Simulation summary

With DFT (PBEsol), we obtain for HgMoO4 (space group C2/c, no. 15) (-2.4% (100) biaxial strain) a V/N of 13.2 Å³ per atom. Measurements on unstrained HgMoO4 (C2/c) find a volume of 13.58 Å³/atom (diffraction).
With optB88-vdW, we obtain for Ag2GeHgSe3Te (space group Cm, no. 8) (remark: doubtful: it includes the strain energy of another functional's geometry) a ΔE_f of -0.12 eV atom⁻¹.
Calculations on MoAlB4 (space group P6/mmm) with PET-OMat-S (machine-learned potential) yield a ΔE_f of -0.17 eV atom⁻¹.
Calculations on AlInTe3 (space group P21/m, no. 11) with HSE06+D3 yield a computed E_g^dir of 1.295 eV.
Calculations on Ag5In (space group P-6m2, no. 187) with r2SCAN+SOC yield a density of electronic states g(E) within roughly 0.2 eV on either side of the Fermi level of 0.267 states/eV per atom.
Calculations on Bi4P2Se3 (space group P-3m1, no. 164) with DFT-LDA yield a computed bandgap of 0.29 eV.
Calculations on BiCsKRb (space group F-43m, no. 216) with DFT (PBEsol) yield a Voigt–Reuss–Hill shear modulus of 7.28 GPa, a modulus of elasticity (Hill average) of 18.13 GPa, a c11 of 17.62 GPa, a c12 of 9.01 GPa and a c44 of 10.34 GPa.
With rVV10, we obtain for Hf2SSe2Te (space group P3m1, no. 156) ([11-20] axis strained uniaxially by +1.5%) a V/N of 26.5 Å³ per atom.
With DFT (r2SCAN), we obtain for AgAl6CuNb4 (space group C2/m, no. 12) a V/N of 16.0 Å³ per atom.
With revTPSS, we obtain for SrCaPt3Zn (space group R3m) (at 20 GPa) a density of electronic states g(E) within roughly 0.2 eV on either side of the Fermi level of 0.249 states/eV per atom.
With DFT (r2SCAN), we obtain for Mg4HgZnTe6 (space group P3m1) (on the lattice of Cd4HgZnTe6) a lowest zone-centre optic mode frequency (negative when imaginary) of 19.03 cm⁻¹.
With HISS+SOC, we obtain for MgNb2O6 (space group C2/m, no. 12) a computed E_g^dir of 6.497 eV and a directionally averaged hole effective mass (harmonic mean) of 2.338 m_0. Experiment gives MgNb2O6 (Pbcn) an optical gap of 4.2 eV (single crystal, 15 K, optical absorption edge).